DFT results

Pd<sub>3</sub>Co (Pmmn), ferromagnetic alignment
functional: AM05
density of electronic states g(E) within roughly 0.4 eV on either side of the Fermi level: 1.308 states/eV per atom
spin polarization around the Fermi energy: -62.88 %
largest single-site spin moment (m<sub>max</sub>): 2.173 μ_B
experiment: Pd3Co (alloy, Fm-3m): ordered moment = 2 μB (for Co, neutron diffuse scattering)

Ni<sub>8</sub>W (I4/mmm), uniaxial [100] strain of -1.2%
functional: PBEsol
density of electronic states g(E) within roughly 0.2 eV on either side of the Fermi level: 1.212 states/eV per atom
total energy per atom referenced to zero strain: 1.429 meV per atom
stress along the uniaxial loading direction (positive for tension): -3.732 GPa

Ba2TiOS3 (Immm)
functional: r2SCAN
CBM effective mass: 1.05 m0

wolframite-type TaGaO<sub>4</sub>, (001) plane strained biaxially by +3%
functional: HSE06
remark: doubtful
harmonic mean of the directional hole effective masses: 1.662 m0

CrTi<sub>6</sub>Sb<sub>2</sub> (Amm2), under an applied pressure of 12 GPa
functional: r2SCAN-L
remark: doubtful: the average over energy may be far from the value at the Fermi level itself, and can even change the other way
density of electronic states g(E) within roughly 0.2 eV on either side of the Fermi level: 1.041 states/eV per atom

CoFeSe<sub>3</sub> (Cmc2<sub>1</sub>)
functional: r2SCAN
density of electronic states g(E) within roughly 0.2 eV on either side of the Fermi level: 0.363 states/eV per atom

GaNiSe<sub>2</sub> (P-4m2), under an applied pressure of 3 GPa
functional: r2SCAN
density of electronic states g(E) within roughly 0.2 eV on either side of the Fermi level: 0.643 states/eV per atom
Fermi velocity averaged over the Fermi surface: 3.026 10⁵ m/s

Al1 Ga4 In1 N6 (Cmmm, #65), -0.8% uniaxial deformation along [001]
functional: HSE06
V/N: 9.7 Å^3/atom

CuMoHf<sub>6</sub> (Pmmm), cell parameters taken from Ti<sub>6</sub>MoCu
functional: r2SCAN
mean nearest-neighbour distance: 2.712 Å
mean first-shell distance ⟨R⟩ for the Hf site: 2.925 Å

PbPtO3 (Cmcm)
functional: GW (G0W0 from r2SCAN)
computed E<sub>gap</sub>: 1.22 eV

Zn<sub>2</sub>Ir<sub>2</sub>NbTiMg<sub>2</sub> (P-4m2)
functional: SevenNet-0 (machine-learned potential)
ΔH<sub>f</sub>: -0.39 eV/atom

SnAuNi<sub>2</sub> (F-43m)
functional: LDA
ΔH<sub>f</sub>: 0.00 eV/atom

CrW<sub>2</sub>ZrC<sub>4</sub> (R3m)
functional: r2SCAN
crystal density: 10.86 g/cm³
mean nearest-neighbour distance: 2.173 Å
a-axis length: 3.136 Å
lattice parameter c: 30.12 Å
average distance from the W site to its 6 nearest neighbors: 2.189 Å

Au8Ag (I4/mmm), +1% uniaxial strain along [110]
functional: r2SCAN+rVV10
V/N: 17.4 Å^3/atom

NbAl<sub>2</sub>BaO<sub>6</sub> (I-42m), under an applied pressure of 4 GPa
functional: PBEsol
computed E<sub>gap</sub>: 0.00 eV

NiCa<sub>3</sub>N<sub>3</sub> (Cmcm)
functional: PBEsol
ΔH<sub>f</sub>: -0.68 eV/atom

NiCaF<sub>5</sub> (Immm)
functional: r2SCAN
remark: doubtful
harmonic mean of the directional hole effective masses: 1.290 m0

C<sub>19</sub>H<sub>14</sub>F<sub>6</sub>N<sub>2</sub> (P-1), under an applied pressure of 1.5 GPa
functional: DD-RSH-CAM
computed E<sub>gap</sub>: 4.32 eV

HfTiSnS6 (R-3), +2.25% uniaxial strain along [11-20]
functional: PET-OMat-S+D3(BJ) (machine-learned potential)
V/N: 21.1 Å^3/atom

AuSnBi (I4mm), on the lattice of AgSnBi
functional: r2SCAN+rVV10
remark: doubtful: the k-mesh, or the interpolation on it, may be too coarse
average distance from the Au site to its 12 nearest neighbors: 3.143 Å

ZnCd<sub>4</sub>Se<sub>5</sub> (I-4), (001) plane strained biaxially by -2.4%
functional: HSE06
V/N: 27.2 Å^3/atom

Al<sub>5</sub>Rh<sub>6</sub>Ta (Cmmm)
functional: r2SCAN
computed E<sub>gap</sub>: 0.00 eV

In4Ga2AlP7 (R3m), +1% uniaxial strain along [1-100]
functional: HSE06
computed direct band gap: 1.522 eV

CuTlF<sub>3</sub> (Pm-3m)
functional: TM
V/N: 13.6 Å^3/atom

Al<sub>4</sub>In<sub>2</sub>As<sub>5</sub>Sb (P3m1), cell parameters taken from In<sub>2</sub>Al<sub>4</sub>P<sub>5</sub>Sb
functional: r2SCAN
CBM effective mass: 0.34 m0

AlCd<sub>2</sub>O<sub>4</sub> (I4/mmm)
functional: r2SCAN+D4
remark: doubtful: it includes the strain energy of another functional's geometry
ΔH<sub>f</sub>: -1.74 eV/atom

SnSe (Pm-3m)
functional: rSCAN
density of electronic states g(E) within roughly 0.2 eV on either side of the Fermi level: 0.482 states/eV per atom
Fermi velocity averaged over the Fermi surface: 6.674 10⁵ m/s

Sr<sub>2</sub>CdPBi (Cmc2<sub>1</sub>)
functional: PBEsol
V/N: 29.7 Å^3/atom

LuAlO<sub>3</sub> (R-3c)
functional: SCAN
CBM effective mass: 0.35 m0

Zn<sub>2</sub>TlRbSb<sub>2</sub> (P-3m1)
functional: PBEsol
remark: doubtful: the gap is so narrow that the bands may be inverted
harmonic mean of the directional hole effective masses: 0.288 m0

Al<sub>5</sub>Co<sub>2</sub>Ti (I4/mmm)
functional: MACE-MPA-0 (machine-learned potential)
bulk modulus B<sub>0</sub>: 126 GPa

Co<sub>8</sub>TiY<sub>3</sub> (R3m)
functional: r2SCAN
remark: doubtful
ΔH<sub>f</sub>: -0.12 eV/atom